First-principles data

optB86b-vdW run on Fe2PdPtTe8 [C2/m], under biaxial strain of +2% in the (001) plane finished: net magnetization = 0.14 μB per atom
PET-OMAD-S (machine-learned potential) run on ZrZn2Sb [I-4m2] finished: modulus of rigidity (Hill average) = 58.21 GPa, VRH Young's modulus = 145.8 GPa, second-order elastic constant C11 = 146.2 GPa, second-order elastic constant C12 = 86.56 GPa, second-order elastic constant C13 = 60.17 GPa, second-order elastic constant C33 = 177.2 GPa
r²SCAN run on KAuCdSe2 [P2/c] finished: cell length a = 7.223 angstrom, unit cell dimension b = 5.598 angstrom, lattice parameter c = 7.392 angstrom, mass density = 5.825 g/cm3, average distance from each atom to its closest neighbor = 2.666 angstrom, angle between the a and c axes of the conventional cell = 105.0 °
HSE run on MoO3 [Cmcm], +1.6% (100) biaxial strain, out-of-plane dimension fixed finished: computed band gap = 1.07 eV [expt.: unstrained MoO3 (orthorhombic alpha-MoO3, Pnma): band gap = 3.2 eV]
r²SCAN run on ordered Zr3Hg0.5Zn0.5 [Pm-3] finished: mass density = 7.946 g/cm3, average distance from each atom to its closest neighbor = 2.836 angstrom, cell length a = 5.539 angstrom, ⟨d_NN⟩ (Hg site, 12-fold coordination) = 3.101 angstrom
r²SCAN+D3(BJ) run on HgI [Pm-3m], at 0.5 GPa finished: density of states within about 0.2 eV of the Fermi energy = 0.322 states/eV per atom, avg. Fermi velocity v_F = 8.755 10⁵ m/s, enthalpy with the I4/mmm phase taken as zero = 271.7 meV atom⁻¹
GGA-PBEsol run on Fe2PtAu3Ir2 [Pmmm], +0.8% biaxial strain in the (010) plane finished: cell length a = 3.962 angstrom, unit cell dimension b = 3.891 angstrom, lattice parameter c = 7.737 angstrom, mass density = 17.85 g/cm3, average distance from each atom to its closest neighbor = 2.727 angstrom, minimum first-shell distance around Au = 2.728 angstrom
r²SCAN run on Pb3Sn3Se4Te2 [C2/m] finished: minimum first-shell distance around Pb = 3.019 angstrom, maximum first-shell bond length around lead = 3.177 angstrom